Calculated properties

Mo3GaC2 in P63/mmc, No. 194, in the unit cell of V3GaC2
functional: r²SCAN
mean distance to the closest neighbouring atom: 2.145 angstrom
average distance from the Mo site to its first coordination shell: 2.076 angstrom

CrW2CN2 in I4/mmm, No. 139
functional: HSE06
density of electronic states g(E) within roughly 0.2 eV on either side of the Fermi level: 0.395 states/eV per atom

RhNiCu3Al5 in P4mm, No. 99
functional: r²SCAN
length of lattice vector a: 2.972 angstrom
lattice constant c: 14.44 angstrom
ρ: 6.345 g/cm3
mean distance to the closest neighbouring atom: 2.538 angstrom
shortest bond length from Al to its first coordination sphere: 2.480 angstrom
longest Al–neighbour distance in the first coordination sphere: 2.972 angstrom

Sn3FeNi12 in P4/mmm
functional: MACE-MPA-0 (machine-learned potential)
elastic stiffness constant C44: 107.9 GPa
isotropic Poisson ratio (VRH): 0.298
longitudinal wave velocity of the polycrystalline aggregate: 5.554 km s⁻¹
transverse acoustic velocity v_T in polycrystalline form: 2.978 km s⁻¹
θ_D from elastic constants: 427.5 K

Cu2CdSiSe2Te2 in Fmm2, No. 42
functional: MACE-MPA-0 (machine-learned potential)
atomic volume: 26.0 A^3/atom

ordered Zr0.25Ti0.75S2 in R-3m, No. 166
functional: HSE06+D3(BJ)
m_e*: 0.43 m_e

MgZnO2 in C2/m, +1.5% biaxial strain in the (001) plane
functional: PBEsol
m_e*: 0.26 m_e

TiAgAl3 in P3m1, No. 156
functional: SevenNet-l3i5 (machine-learned potential)
E_form: -0.08 eV/atom

K2SnBr6 in I4/m, No. 87
functional: r²SCAN
onset energy of strong light absorption (abs. coeff. 10/μm): 2.918 eV
spectral reflectance at 589 nm: 12.24 %
refractive index at a wavelength of 589 nm: 2.076
k (589 nm): 0.006
refractive index at a wavelength of 193 nm: 2.155
k (193 nm): 0.583

CrFePt6 in P4/mmm, No. 123
functional: LDA
E_form: -0.14 eV/atom

Co3PdNi2 in Amm2, No. 38
functional: PBEsol
length of lattice vector a: 4.057 angstrom
b lattice parameter: 2.526 angstrom
lattice constant c: 13.14 angstrom
ρ: 9.883 g/cm3
mean distance to the closest neighbouring atom: 2.447 angstrom

AuCl3 in P21/c, at 4 GPa
functional: r2SCAN+D3(BJ)
atomic volume: 21.9 A^3/atom
experiment: AuCl3 (P21/c) at ambient pressure: volume 26.81 Å³/atom (diffraction)

W2VSe4Te2 in P3m1, No. 156
functional: rVV10
density of electronic states g(E) within roughly 0.2 eV on either side of the Fermi level: 0.236 states/eV per atom
electron spin polarization in an energy window around E_F: -12.75 %
largest single-site spin moment (m_max): 0.828 μ_B

Co2Ag3Cu3 in Amm2
functional: SCAN+rVV10
magnetic moment per atom: 0.47 Bohr magnetons per atom

Cd3Pb5O8 in Cm, No. 8
functional: GW (G₀W₀@r2SCAN)
calculated min. direct gap: 2.734 eV

chalcopyrite CdSnAs2 in I-42d, No. 122, (110) in-plane biaxial strain of -1.5%
functional: PBEsol
length of lattice vector a: 6.102 angstrom
lattice constant c: 11.83 angstrom
ρ: 5.747 g/cm3
mean distance to the closest neighbouring atom: 2.607 angstrom
shortest bond length from Cd to its first coordination sphere: 2.613 angstrom
longest Cd–neighbour distance in the first coordination sphere: 2.628 angstrom
experiment: unstrained CdSnAs2 (chalcopyrite, I-42d): a = 6.099, c = 11.926 Å (powder XRD), density 5.72 g/cm³

MnAl6 in Cmcm
functional: PET-OMat-S (machine-learned potential)
atomic volume: 15.3 A^3/atom

Y2Zr6SO in Fm-3m, No. 225
functional: TM
remark: doubtful: it includes the strain energy of another functional's geometry
E_form: -0.90 eV/atom

Pt5Ag3 in Amm2, No. 38
functional: EAM (force field)
remark: without LO-TO splitting
top zone-centre optical mode: 204 cm^-1

Ba2HfSTe2Se in Immm, +0.8% biaxial strain in the (010) plane
functional: M11
calculated energy band gap: 5.42 eV

Ba3CaCo2O8 in P-3m1, No. 164
functional: HSE06
remark: not the ground state; doubtful: it includes the strain energy of another functional's geometry
E_form: -2.18 eV/atom

Zr4Co3NiSi4 in I-42m, No. 121, +1.5% biaxial (001) strain at constant perpendicular cell length
functional: SevenNet-0 (machine-learned potential)
energy relative to the unstrained structure: 7.547 meV/atom
mean in-plane stress σ_∥ (positive = tensile): 4.742 GPa

rutile GeO2 in P42/mnm, No. 136
functional: PBEsol
remark: without LO-TO splitting
top zone-centre optical mode: 817 cm^-1
experiment: highest zone-centre phonon 870 cm⁻¹ (rutile, single crystal, B2g, Raman)

Sc3Mn2IrSnGe2 in Amm2, +1.5% uniaxial strain along [010]
functional: r²SCAN
density of electronic states g(E) within roughly 0.2 eV on either side of the Fermi level: 0.411 states/eV per atom
electron spin polarization in an energy window around E_F: -3.18 %
largest single-site spin moment (m_max): 3.540 μ_B